{"compound": "SnSi2", "space_group": "I4/mmm, tetragonal", "method": "GGA-PBE", "density [g/cm³]": 4.898, "mean distance to the nearest neighbour [Å]": 2.686, "lattice constant a [Å]": 3.366, "lattice constant c [Å]": 10.47, "shortest distance from Sn to another atom [Å]": 3.025}
{"compound": "SiO2", "space_group": "Fd-3m, cubic", "system": "under 1.5 GPa", "method": "Tersoff (force field)", "volume [Å³/atom]": 18.0, "measured": "SiO2 (Fd-3m) at ambient pressure: volume 15.04 Å³/atom (diffraction)"}
{"compound": "NbTi2ZrSi8", "space_group": "Pmm2, orthorhombic", "method": "DFT-LDA", "volume [Å³/atom]": 14.4}
{"compound": "GeSb2S4", "space_group": "R3m, rhombohedral", "system": "under 6 GPa", "method": "rVV10", "lattice constant a [Å]": 3.826, "lattice constant c [Å]": 35.94, "density [g/cm³]": 4.858, "mean distance to the nearest neighbour [Å]": 2.643, "shortest distance from Ge to its first shell of neighbours [Å]": 2.509, "longest distance from Ge to its first shell of neighbours [Å]": 2.509}
{"compound": "ZrTiO4", "space_group": "Cmmm, orthorhombic", "system": "same cell size and shape as TiGeO4", "method": "GGA-PBE", "lowest optical phonon at the zone centre (negative if imaginary) [cm⁻¹]": -144.3, "mean electronic relative permittivity": 6.263, "long-wavelength refractive index (mean over directions)": 2.503, "measured": "ZrTiO4 (Pbcn): refractive index 2.2 (film, at 500 nm)"}
{"compound": "TlCuAl2O4", "space_group": "P-6m2", "method": "GGA-PBE", "volume [Å³/atom]": 11.8}
{"compound": "V4Ho9Ge", "space_group": "P63/mmc, hexagonal", "method": "GGA-PBE", "lattice constant a [Å]": 9.115, "lattice constant c [Å]": 9.773}
{"compound": "Ga2YScO6", "space_group": "R32, rhombohedral", "system": "under 4.5 GPa", "method": "GGA-PBEsol", "volume [Å³/atom]": 10.4}
{"compound": "Co7AgO8", "space_group": "R-3m, rhombohedral", "method": "PW91", "largest spin moment on one atom [μB]": 2.387}
{"compound": "AlCu2Ag", "space_group": "P3m1, trigonal", "method": "PW91", "remark": "doubtful", "density of states within about 0.4 eV of the Fermi level [states/eV per atom]": 0.252}
{"compound": "GeBiSbTe4", "space_group": "P2, monoclinic", "system": "(001) in-plane biaxial strain of +1.2%", "method": "GGA-PBE", "longest distance from Bi to its first shell of neighbours [Å]": 3.500, "strain normal to the (001) plane [%]": -1.031}
{"compound": "Si4Ge3Sn", "space_group": "Pmm2, orthorhombic", "method": "HSEsol", "theoretical smallest direct gap [eV]": 0.572}
{"compound": "CuPt-ordered GaInP2", "method": "GGA-PBE", "theoretical smallest direct gap [eV]": 0.531, "measured": "band gap 1.85 eV (CuPt-ordered, 298 K, ordered alloy, smallest gap observed)"}
{"compound": "VSe", "space_group": "Cmcm, orthorhombic", "method": "RPBE", "formation energy [eV/atom]": -0.66}
{"compound": "AlGaN2", "space_group": "P3m1, trigonal", "system": "+1% [1-100] uniaxial strain", "method": "mBJ", "theoretical smallest direct gap [eV]": 3.924}
{"compound": "Cd2Br3I", "space_group": "P-6m2, hexagonal", "method": "DFT-LDA", "lowest optical phonon at the zone centre (negative if imaginary) [cm⁻¹]": -39.71}
{"compound": "PbSi5C3Ge3", "space_group": "P3m1, trigonal", "method": "GGA-PBEsol", "density of states within about 0.4 eV of the Fermi level [states/eV per atom]": 0.140}
{"compound": "Ni3O2", "space_group": "R-3m, rhombohedral", "method": "GGA-PBE", "density of states within about 0.2 eV of the Fermi level [states/eV per atom]": 0.968, "Drude plasma energy (mean over directions) [eV]": 2.784, "Drude plasma energy (in the basal plane) [eV]": 2.923, "Drude plasma energy (along c) [eV]": 2.482, "resistivity times mean free path, ρλ (mean over directions) [10⁻¹⁶ Ω m²]": 14.96, "resistivity times mean free path, ρλ (in the basal plane) [10⁻¹⁶ Ω m²]": 13.21}
{"compound": "Al3NiPtIr", "space_group": "P4mm, tetragonal", "method": "GGA-PBE", "volume [Å³/atom]": 13.5}
{"compound": "Si2GeC", "space_group": "P-4m2, tetragonal", "system": "-1.6% [110] uniaxial strain", "method": "GFN1-xTB (tight binding)", "volume [Å³/atom]": 16.2}
{"compound": "CdZnBr4", "system": "sheet, on the lattice of CdZnCl4", "method": "HSE", "theoretical smallest direct gap [eV]": 4.729}
{"compound": "GaAgSeTe", "space_group": "Cc, monoclinic", "system": "(001) in-plane biaxial strain of +1.2%", "method": "GGA-PBEsol", "longest distance from Se to its first shell of neighbours [Å]": 2.619, "strain normal to the (001) plane [%]": -1.707}
{"compound": "AlPtMo6", "space_group": "Pm-3, cubic", "method": "MACE-MPA-0 (machine-learned potential)", "lowest optical phonon at the zone centre (negative if imaginary) [cm⁻¹]": 66.26}
{"compound": "Bi2Ba2Te5", "space_group": "P-3m1, trigonal", "method": "DFT-LDA", "volume [Å³/atom]": 36.4}
{"compound": "Co2Ta", "space_group": "Fd-3m, cubic", "method": "r²SCAN", "remark": "doubtful; without LO-TO splitting", "highest zone-center phonon frequency [cm-1]": 381}
{"compound": "In6P3As2Sb", "space_group": "P3m1, trigonal", "system": "(0001) in-plane biaxial strain of -0.5%", "method": "PBE0", "theoretical smallest direct gap [eV]": 0.416}
{"compound": "BiVO3", "space_group": "R3m", "method": "GGA-PBEsol", "theoretical band gap [eV]": 0.00}
{"compound": "InSe", "system": "2D slab, in-plane ε_xx = ε_yy = -1%", "method": "HSE", "ionization energy [eV]": 6.50}
{"compound": "Ge2V2Te5", "space_group": "P-3m1, trigonal", "system": "P-3m1-ordered, unlike-pair fraction 29%", "method": "rVV10", "largest spin moment on one atom [μB]": 2.030}
{"compound": "VCr2As2I2", "space_group": "C2/m, monoclinic", "method": "MACE-MPA-0 (machine-learned potential)", "shear modulus (Hill average) [GPa]": 16.85, "Young's modulus (Hill average) [GPa]": 41.96}
{"compound": "CuAu-ordered Ga2PAs", "space_group": "P-4m2, tetragonal", "method": "PET-OMat-S (machine-learned potential)", "remark": "without LO-TO splitting", "highest zone-center phonon frequency [cm-1]": 332}
{"compound": "TaNbCN", "space_group": "Cm", "system": "-3.6% uniaxial strain along [010]", "method": "GGA-PBEsol", "lattice constant a [Å]": 15.80, "lattice constant b [Å]": 2.910, "lattice constant c [Å]": 5.473, "density [g/cm³]": 11.87, "mean distance to the nearest neighbour [Å]": 2.181, "shortest distance from C to its first shell of neighbours [Å]": 2.166}